First-principles data

compound; space group; functional; remark; result; experimental value
B2 MgPd; -; DFT (PBE); -; "electronic DOS in a window of about ±0.2 eV centered on the Fermi energy 0.458 states/eV per atom; average band velocity magnitude at EF 7.900 10⁵ m/s; isotropically averaged Drude plasma energy 7.603 eV; direction-averaged ρλ 8.043 10⁻¹⁶ Ω m²"; -
zinc blende ZnS; F-43m; DFT (LDA); without LO-TO splitting; ω_max(Γ) 293 cm-1; highest zone-centre phonon 276.9 cm⁻¹ (inelastic neutron scattering at room temperature)